Cs$_{3}$MgBr$_{5}$ (#140) / SevenNet-0 (machine-learned potential) (remark: without LO-TO splitting) / highest-frequency Γ mode without LO–TO splitting: 291 cm-1
Cu$_{2}$NiAl (#225) / r2SCAN+rVV10 (remark: without LO-TO splitting) / highest-frequency Γ mode without LO–TO splitting: 321 cm-1
15R-SiC / DFT-PBEsol (remark: without LO-TO splitting) / highest-frequency Γ mode without LO–TO splitting: 921 cm-1; vs experiment: highest zone-centre phonon 965 cm⁻¹ (15R, Raman)
GeSb2S2Te2 (R3m) / DFT (LDA) (remark: without LO-TO splitting) / highest-frequency Γ mode without LO–TO splitting: 239 cm-1
cubic CdS (#216) / DFT-r2SCAN (remark: without LO-TO splitting) / highest-frequency Γ mode without LO–TO splitting: 230 cm-1; vs experiment: CdS (F-43m): highest zone-centre phonon 246 cm⁻¹ (film, 4.1 nm, 100 K, in situ resonant Raman)
ZnSiO$_{3}$ (#12) / DFT-r2SCAN (remark: without LO-TO splitting) / highest-frequency Γ mode without LO–TO splitting: 927 cm-1
In$_{3}$GaP$_{4}$ (#115), (001) plane strained biaxially by -0.8% / MACE-MPA-0+D3(BJ) (machine-learned potential) (remark: without LO-TO splitting) / highest-frequency Γ mode without LO–TO splitting: 352 cm-1
wurtzite InSb, (11-20) plane strained biaxially by +1% / PET-OMat-S (machine-learned potential) (remark: without LO-TO splitting) / highest-frequency Γ mode without LO–TO splitting: 161 cm-1; vs experiment: unstrained InSb (F-43m): highest zone-centre phonon 179.5 cm⁻¹ (300 K, THz-TDS and far-FTIR reflectivity)
YCd$_{4}$SbO$_{4}$ (#123), P = 2.5 GPa / PET-OMAD-S (machine-learned potential) (remark: without LO-TO splitting) / highest-frequency Γ mode without LO–TO splitting: 457 cm-1
MgS2 (R-3m), started as R-3m / DFT-r2SCAN (remark: without LO-TO splitting) / highest-frequency Γ mode without LO–TO splitting: 522 cm-1
K$_{2}$BrI (#123), applied [100]–[001] shear of +2.25% / DFT-PBE (remark: without LO-TO splitting) / highest-frequency Γ mode without LO–TO splitting: 132 cm-1
YScTa$_{2}$O$_{8}$ (#3) / SevenNet-l3i5+D3(BJ) (machine-learned potential) (remark: without LO-TO splitting) / highest-frequency Γ mode without LO–TO splitting: 805 cm-1
beta-Sn$_{3}$N$_{4}$ (#176) / PBE+D3(BJ) (remark: without LO-TO splitting) / highest-frequency Γ mode without LO–TO splitting: 752 cm-1
Sn$_{2}$CGe (#115) / DFT-PBE (remark: without LO-TO splitting) / highest-frequency Γ mode without LO–TO splitting: 449 cm-1
SnSi$_{4}$C$_{5}$ (#156), (0001) plane strained biaxially by +1.6%, remaining dimensions unchanged / GFN1-xTB (tight binding) (remark: without LO-TO splitting) / highest-frequency Γ mode without LO–TO splitting: 838 cm-1
OsIrTe$_{4}$ (#10) / rVV10 (remark: without LO-TO splitting) / highest-frequency Γ mode without LO–TO splitting: 160 cm-1
SnSiO$_{4}$ (#216) / AM05 (remark: without LO-TO splitting) / highest-frequency Γ mode without LO–TO splitting: 1055 cm-1
W$_{3}$GeSi$_{5}$ (#8) / PET-OMAD-S (machine-learned potential) (remark: without LO-TO splitting) / highest-frequency Γ mode without LO–TO splitting: 411 cm-1
hunchunite (Au$_{2}$Pb), (001) plane strained biaxially by -2% / EAM (force field) (remark: without LO-TO splitting) / highest-frequency Γ mode without LO–TO splitting: 133 cm-1
AuB3As3 (Pm) / GFN1-xTB (tight binding) (remark: without LO-TO splitting) / highest-frequency Γ mode without LO–TO splitting: 1051 cm-1
Hf$_{3}$TiS$_{8}$, 2D form, biaxial in-plane strain ε = -1% / DFT-PBEsol (remark: without LO-TO splitting) / highest-frequency Γ mode without LO–TO splitting: 353 cm-1
Al$_{4}$PAs$_{2}$Sb (#121) / PET-OMAD-S (machine-learned potential) (remark: without LO-TO splitting) / highest-frequency Γ mode without LO–TO splitting: 404 cm-1
Sb$_{2}$S$_{3}$, 2D form, biaxial in-plane strain ε = +1% / PBEsol+D3 (remark: without LO-TO splitting) / highest-frequency Γ mode without LO–TO splitting: 289 cm-1
Cd$_{2}$HgTe$_{3}$ (#119) / DFT-PBEsol (remark: without LO-TO splitting) / highest-frequency Γ mode without LO–TO splitting: 148 cm-1
BaPbRu$_{2}$O$_{6}$ (#44) / MACE-MPA-0 (machine-learned potential) (remark: without LO-TO splitting) / highest-frequency Γ mode without LO–TO splitting: 540 cm-1
BeLa$_{2}$P$_{2}$Te (#187) / DFT-PBE (remark: without LO-TO splitting) / highest-frequency Γ mode without LO–TO splitting: 890 cm-1
CuFeRh$_{2}$F$_{12}$ (#2) / PET-OMat-S (machine-learned potential) (remark: without LO-TO splitting) / highest-frequency Γ mode without LO–TO splitting: 578 cm-1
TiZr$_{2}$O$_{6}$ (#71), P = 1.5 GPa / MACE-MPA-0 (machine-learned potential) (remark: without LO-TO splitting) / highest-frequency Γ mode without LO–TO splitting: 637 cm-1
CsCl-type SiRu (#221), (001) plane strained biaxially by +1.6%, remaining dimensions unchanged / DFT-PBEsol (remark: without LO-TO splitting) / highest-frequency Γ mode without LO–TO splitting: 213 cm-1
ThV$_{2}$H$_{2}$ (#191) / DFT-PBEsol (remark: without LO-TO splitting) / highest-frequency Γ mode without LO–TO splitting: 1038 cm-1
zincblende InAs / PBE+D3(BJ) (remark: without LO-TO splitting) / highest-frequency Γ mode without LO–TO splitting: 211 cm-1; vs experiment: highest zone-centre phonon 217.4 cm⁻¹ (zincblende, 300 K, polarized micro-Raman)
monoclinic Zn3PbSeSTe2 (#8) / DFT-PBE (remark: without LO-TO splitting) / highest-frequency Γ mode without LO–TO splitting: 278 cm-1